Simulation summary

With DFT (PBE), we obtain for CsFe2Se3 (Cmcm, #63) (remark: not the ground state; doubtful) a net spin moment of 0.98 μB/atom.

Calculations on Ho3ScN4 (Pm-3m, #221) with DFT (PBEsol) (remark: not the ground state) yield a net spin moment of 1.50 μB/atom.

With DFT (PBE), we obtain for La11Mn4In5Ga4 (Cmmm, #65) a net spin moment of 0.47 μB/atom.

With r2SCAN meta-GGA, we obtain for Co4GePt (P-6m2, #187) (with the lattice vectors of Co4GeSi) a net spin moment of 1.05 μB/atom.

With DFT (PBEsol), we obtain for TiCuAl2 (Imm2, #44) a net spin moment of 0.00 μB/atom.

With DFT-LDA, we obtain for EuCdZnP2 (P3m1) a net spin moment of 1.40 μB/atom.

In experiments on unstrained FeCl2 (R-3m), the saturation moment per atom is 1.467 μB (single crystal, in a saturating field, 4.2 K, saturation magnetisation above the metamagnetic transition). With rev-vdW-DF2, we obtain for 1T-FeCl2 (-2% biaxial strain parallel to (0001)) a net spin moment of 1.33 μB/atom.

Calculations on Ba2PrSbO6 (Fm-3m, #225) (+2.4% biaxial strain parallel to (110)) with r2SCAN meta-GGA yield a net spin moment of 0.20 μB/atom.

Calculations on Fe2CoAl (P4/mmm) with revTPSS yield a net spin moment of 1.51 μB/atom.

With LAK, we obtain for NaFeSn2O6 (C2/c) (+1.6% biaxial strain in the (001) plane) (remark: not the ground state) a net spin moment of 0.50 μB/atom.

Calculations on FeCo2Ni (P4/mmm, #123) with DFT (PBE) yield a net spin moment of 1.60 μB/atom.

With DFT-LDA, we obtain for VNbC2 (P-6m2, #187) (under 5 GPa pressure) a net spin moment of 0.00 μB/atom.

With DFT (PBE), we obtain for lacunar spinel Mo4GaSe8 (-1.6% biaxial strain parallel to (001)) (remark: doubtful: the smearing may have much effect on the result) a net spin moment of 0.08 μB/atom.

Calculations on Mn2HgSeTe2 (P3m1, #156) (with the lattice vectors of Zn2HgSeTe2) with DFT (PBEsol) yield a net spin moment of 1.62 μB/atom.

With rSCAN, we obtain for CoAl (P-6m2, #187) a net spin moment of 0.45 μB/atom.

With vdW-DF-cx, we obtain for BaMnGe (P4/nmm, #129) (-2.4% biaxial strain parallel to (001)) a net spin moment of 0.00 μB/atom.

In the lab, unstrained VBO3 (R-3c) shows a net moment of 0.362 μB/atom (from static magnetisation). With DFT (PBE), we obtain for calcite-type VBO3 (R-3c) (-0.5% biaxial strain in the (0001) plane) a net spin moment of 0.40 μB/atom.

Calculations on LiScMn2O4 (Pmmm, #47) with DFT (PBEsol) yield a net spin moment of 0.00 μB/atom.

Calculations on FeRhPtAl (Pmmm) with r2SCAN meta-GGA yield a net spin moment of 0.98 μB/atom.

Calculations on SrCaZrFeO6 (F-43m, #216) with DFT (PBE) yield a net spin moment of 0.20 μB/atom.

When unstrained FeCoMnNi (fcc, Fm-3m) is measured, the saturation moment per atom is 0.19 μB (as-cast, not at 0 K). With revTPSS, we obtain for FeCoMnNi (Pmmm) (-2% uniaxial strain along [100]) a net spin moment of 1.14 μB/atom.

Calculations on Mn2Fe2PtNi5 (P4mm) (-0.5% uniaxial strain along [001]) with DFT (PBEsol) yield a net spin moment of 1.60 μB/atom.

When Co (close-packed) is measured, the saturation moment per atom is 1.7 μB. Calculations on dhcp Co (P63/mmc) with DFT-LDA yield a net spin moment of 1.53 μB/atom.

With r2SCAN meta-GGA, we obtain for Ni2VSb (Fm-3m, #225) a net spin moment of 0.54 μB/atom.